Computed values

| Formula | Symmetry | System | Theory | Remark | Calculated band gap [eV] | experiment |
|---|---|---|---|---|---|---|
| ZrPtGe | F-43m | - | SCAN | - | 1.43 | - |
| MgTiPtPd | F-43m, cubic | - | PBEsol+DMFT | - | 0.00 | - |
| NbTi2Mo5 | I4/mmm | on the lattice of NbW2Mo5 | PBEsol | - | 0.00 | - |
| P2SSe2 | R-3m, rhombohedral | - | HSE06+D3 | - | 0.58 | - |
| LaNbO4 | P4/nbm | - | HSE06 | - | 5.31 | LaNbO4 (monoclinic fergusonite, C2/c): band gap 4.35 eV (powder, UV-vis diffuse reflectance) |
| Mg4SnSe2Te3 | R3m | +1% biaxial strain in the (0001) plane | HISS+SOC | - | 0.46 | - |
| NbTa2C2 | R-3m, rhombohedral | - | HISS | - | 0.00 | - |
| Mg3ZnO4 | P-6m2 | +3% uniaxial strain along [11-20] | HSE06 | - | 4.08 | - |
| CsLi2F3 | I4/mmm | - | HSE06 | - | 9.26 | - |
| AsSeBr | R3m | - | HSE06+D3(BJ) | - | 1.54 | - |
| Cu2HgGeSSe3 | Cm, monoclinic | - | CAM-B3LYP | - | 3.15 | - |
| Zr2Sn3S4Se6 | P3m1, trigonal | - | r²SCAN+D3(BJ) | - | 0.63 | - |
| Ga2AlP2Sb | I-4m2, tetragonal | - | HSEsol | - | 1.22 | - |
| RbFeF6 | R-3m, rhombohedral | keeping the RbRuF6 lattice | LDA | - | 1.54 | - |
| KCuC2 | P4_2/mmc, tetragonal | - | r²SCAN | - | 2.00 | - |
| ordered MgS0.5Te0.5 | P3m1, trigonal | - | SCAN+rVV10 | - | 2.05 | - |
| VAu3 | I4/mmm, tetragonal | - | HSE06 | not the ground state | 0.00 | - |
| Zn2SnPbSb4 | I-4, tetragonal | - | HISS | doubtful | 0.31 | - |
| LiTaOsSi | F-43m | - | HSE06 | - | 1.09 | - |
| cubic BaZrO3 | Pm-3m | +4.5% shear strain between [110] and [001] | HSE06 | - | 4.43 | unstrained BaZrO3 (cubic perovskite, Pm-3m): band gap 5.3 eV |
| MgLaCuP2 | P3m1, trigonal | - | mBJ | - | 0.92 | - |
| ordered In0.2Ga0.8Sb | R3m, rhombohedral | biaxially strained by +2.4% in the (0001) plane | LDA | - | 0.00 | - |
| ordered Ag2S0.5Se0.5 | P4mm, tetragonal | - | PBEsol | - | 0.15 | - |
| Se4O9 | R-3, rhombohedral | biaxially strained by -3% in the (0001) plane | HSE06+D3(BJ) | - | 3.40 | - |